Task: estimate the HSE06 result for davemaoite (CaSiO$_3$) in Pm-3m, no. 221.
Answer: lattice parameter along the a axis 3.567 Å, ρ 4.249 g cm⁻³ and mean NN distance 1.931 Å
In experiments on CaSiO3 (Pm-3m), the density is 4.25 g/cm³ (perovskite).

Q: What does r²SCAN give for Cu1 Li14 Mn1 O9 in P3, no. 143 (+1% biaxial strain in the (0001) plane)?
A: The lattice parameter along the a axis is 5.805 Å, the lattice constant c is 7.877 Å, the ρ is 2.598 g cm⁻³, the mean NN distance is 1.907 Å, the shortest Li–neighbor distance in the first coordination shell is 1.869 Å and the maximum distance from Li to its first-shell neighbors is 2.523 Å.

Task: estimate the r2SCAN+D3(BJ) result for C5H4N2O3S2 in P-1 (at 0.5 GPa) (remark: doubtful: the cell may not be fully relaxed).
Answer: lattice parameter along the a axis 5.734 Å, cell length b 7.304 Å and lattice constant c 8.830 Å
Experiment gives C5H4N2O3S2 (P-1) a = 5.833, b = 7.459, c = 9.197 Å (293 K, X-ray diffraction, on the paper's own axes).

Q: What does HSE06 give for Cs2 Cu2 Te4 Zr1 in C222, no. 21 (-2.25% biaxial strain in the (001) plane)?
A: The lattice parameter along the a axis is 6.193 Å, the cell length b is 15.17 Å, the lattice constant c is 6.414 Å, the ρ is 5.483 g cm⁻³, the mean NN distance is 2.937 Å and the shortest Zr–neighbor distance in the first coordination shell is 2.719 Å.

Q: What does HSE06+D3 give for C$_2$H$_{18}$CdN$_2$O$_{12}$S$_2$ in P-1, no. 2 (-0.8% biaxial strain in the (001) plane)?
A: The lattice parameter along the a axis is 6.812 Å, the cell length b is 7.162 Å, the lattice constant c is 7.378 Å, the ρ is 2.252 g cm⁻³, the mean NN distance is 1.176 Å and the shortest O–neighbor distance in the first coordination shell is 0.977 Å.
In the lab, C2H18CdN2O12S2 (P-1) shows a = 6.911, b = 7.306, c = 7.363 Å (single crystal, 293 K, single-crystal X-ray diffraction, on the paper's own axes).

Task: estimate the r²SCAN result for Cd1 Cr1 Pt2 in P4/mmm, no. 123.
Answer: lattice parameter along the a axis 2.847 Å, lattice constant c 7.738 Å, ρ 14.68 g cm⁻³, mean NN distance 2.722 Å, shortest Pt–neighbor distance in the first coordination shell 2.680 Å and maximum distance from Pt to its first-shell neighbors 2.909 Å

Task: estimate the r²SCAN result for Ca1 Cl1 Cs2 I3 in Immm, no. 71.
Answer: lattice parameter along the a axis 5.403 Å, cell length b 6.145 Å, lattice constant c 19.68 Å, ρ 3.670 g cm⁻³ and mean NN distance 3.220 Å

Q: What does r²SCAN give for Au3 Pd4 V1 in Fmmm, no. 69?
A: The lattice parameter along the a axis is 5.687 Å, the cell length b is 5.692 Å, the lattice constant c is 15.61 Å, the ρ is 14.03 g cm⁻³ and the mean NN distance is 2.767 Å.

Q: What does r2SCAN+D3(BJ) give for Mo2 Re2 S7 Se1 in P3m1, no. 156?
A: The lattice parameter along the a axis is 3.186 Å, the lattice constant c is 24.59 Å, the ρ is 6.663 g cm⁻³, the mean NN distance is 2.405 Å, the shortest Re–neighbor distance in the first coordination shell is 2.365 Å and the maximum distance from Re to its first-shell neighbors is 2.554 Å.

Task: estimate the r²SCAN result for TiRhPtCu in Pmmm (at 6 GPa).
Answer: lattice parameter along the a axis 3.498 Å, cell length b 3.843 Å, lattice constant c 4.004 Å, ρ 12.63 g cm⁻³, mean NN distance 2.598 Å and shortest Ti–neighbor distance in the first coordination shell 2.598 Å

Task: estimate the HSE06+D3 result for C2H8FN4O4P in Cc (-0.8% uniaxial strain along [001]).
Answer: lattice parameter along the a axis 6.560 Å, cell length b 6.983 Å, lattice constant c 16.18 Å, ρ 1.825 g cm⁻³, mean NN distance 1.151 Å and shortest P–neighbor distance in the first coordination shell 1.482 Å
When C2H8FN4O4P (Cc) is measured, a = 6.657, b = 6.995, c = 16.288 Å (single crystal, 119.8 K, single-crystal X-ray diffraction, on the paper's own axes).

Q: What does PBEsol give for Ti3Ag3Au in Cmmm (-2.4% biaxial strain in the (010) plane)?
A: The lattice parameter along the a axis is 4.574 Å, the cell length b is 21.59 Å, the lattice constant c is 4.575 Å, the ρ is 9.762 g cm⁻³, the mean NN distance is 2.726 Å and the shortest Au–neighbor distance in the first coordination shell is 2.709 Å.

Task: estimate the r²SCAN result for Ba2Au6SiGe in P4mm.
Answer: lattice parameter along the a axis 6.599 Å, lattice constant c 5.324 Å, ρ 11.15 g cm⁻³, mean NN distance 2.672 Å, shortest Si–neighbor distance in the first coordination shell 2.429 Å and maximum distance from Si to its first-shell neighbors 2.502 Å

Task: estimate the r²SCAN result for CuAl2-type Cr$_2$B (at 1.5 GPa).
Answer: lattice parameter along the a axis 5.101 Å, lattice constant c 4.238 Å, ρ 6.916 g cm⁻³, mean NN distance 2.158 Å, shortest B–neighbor distance in the first coordination shell 2.119 Å and maximum distance from B to its first-shell neighbors 2.178 Å
Experiment gives Cr2B (CuAl2 type, I4/mcm) at ambient pressure a = 5.18, c = 4.316 Å. Experiment gives Cr2B (tetragonal, I4/mcm) at ambient pressure a density of 6.53 g/cm³.

Task: estimate the r²SCAN result for an ultrathin sheet of S2 Ti1.
Answer: lattice parameter along the a axis 3.424 Å, mean NN distance 2.424 Å, thickness excluding van der Waals radii 2.806 Å, shortest S–neighbor distance in the first coordination shell 2.424 Å and maximum distance from S to its first-shell neighbors 2.424 Å

Task: estimate the HSE06 result for K2NiF4-type Ca$_2$SiO$_4$ (at 16 GPa).
Answer: lattice parameter along the a axis 3.471 Å, lattice constant c 11.39 Å, ρ 4.169 g cm⁻³, mean NN distance 1.892 Å, shortest Si–neighbor distance in the first coordination shell 1.736 Å and maximum distance from Si to its first-shell neighbors 1.790 Å
As measured, Ca2SiO4 (α_HP, I4/mmm) at ambient pressure has a = 3.564, c = 11.66 Å. As measured, Ca2SiO4 (β, larnite, P21/c) at ambient pressure has a density of 3.338 g/cm³ (X-ray density).

Task: estimate the r²SCAN result for Lu1 Mg3 N3 O3 Sc2 in C2/m, no. 12.
Answer: lattice parameter along the a axis 9.859 Å, cell length b 4.481 Å, lattice constant c 6.269 Å, ρ 5.381 g cm⁻³, mean NN distance 2.183 Å and conventional unit-cell parameter β 107.6 deg

Q: What does r2SCAN+D3(BJ) give for Al1 Se2 in P1, no. 1?
A: The lattice parameter along the a axis is 3.842 Å, the cell length b is 6.008 Å, the lattice constant c is 6.899 Å, the ρ is 4.151 g cm⁻³, the mean NN distance is 2.371 Å and the minimum Al–neighbor distance d$_{min}$ is 2.317 Å.

Q: What does r²SCAN give for Fe1 Ni14 Pt1 in Amm2, no. 38?
A: The lattice parameter along the a axis is 8.152 Å, the cell length b is 5.003 Å, the lattice constant c is 8.652 Å, the ρ is 10.10 g cm⁻³ and the mean NN distance is 2.466 Å.

Q: What does r²SCAN give for Al1 Nb1 W2 in I4/mmm, no. 139?
A: The lattice parameter along the a axis is 4.501 Å, the lattice constant c is 6.323 Å, the ρ is 12.64 g cm⁻³ and the mean NN distance is 2.750 Å.

Task: estimate the r²SCAN result for NbWGe2Si2 in C2/m.
Answer: lattice parameter along the a axis 8.765 Å, cell length b 3.297 Å, lattice constant c 6.614 Å, ρ 8.950 g cm⁻³, mean NN distance 2.668 Å and conventional unit-cell parameter β 111.8 deg

Q: What does r²SCAN give for Ag3 Au1 La4 in P4/mmm, no. 123 (at 4 GPa)?
A: The lattice parameter along the a axis is 3.733 Å, the lattice constant c is 14.88 Å, the ρ is 8.621 g cm⁻³, the mean NN distance is 3.212 Å, the shortest Au–neighbor distance in the first coordination shell is 3.197 Å and the maximum distance from Au to its first-shell neighbors is 3.197 Å.

Q: What does r²SCAN give for Al5 Co1 Ni3 Pt1 in I4mm, no. 107 (-3% biaxial strain in the (001) plane)?
A: The lattice parameter along the a axis is 3.907 Å, the lattice constant c is 31.52 Å, the ρ is 7.799 g cm⁻³, the mean NN distance is 2.459 Å, the shortest Al–neighbor distance in the first coordination shell is 2.438 Å and the maximum distance from Al to its first-shell neighbors is 3.043 Å.

Task: estimate the r²SCAN result for Ag3 Rb1 S2 in C2/m, no. 12.
Answer: lattice parameter along the a axis 16.06 Å, cell length b 4.298 Å, lattice constant c 8.863 Å, ρ 5.640 g cm⁻³, mean NN distance 2.654 Å and conventional unit-cell parameter β 114.4 deg
When it is measured, a = 16.13, b = 4.306, c = 8.77 Å (Guinier powder X-ray diffraction, on the paper's own axes).